Computed values

## ZrPtPd2 (P4/mmm)
MACE-MPA-0 (machine-learned potential) results
remark: without LO-TO splitting
maximum zone-center phonon frequency (no LO-TO splitting): 193 cm^-1

## Cu2CdSnTe4 (I-42m), -1.6% uniaxial strain along [001]
r2SCAN results
remark: without LO-TO splitting
maximum zone-center phonon frequency (no LO-TO splitting): 188 cm^-1
experimental value: unstrained Cu2CdSnTe4 (I-42m): highest zone-centre phonon = 196 cm⁻¹ (powder, Raman)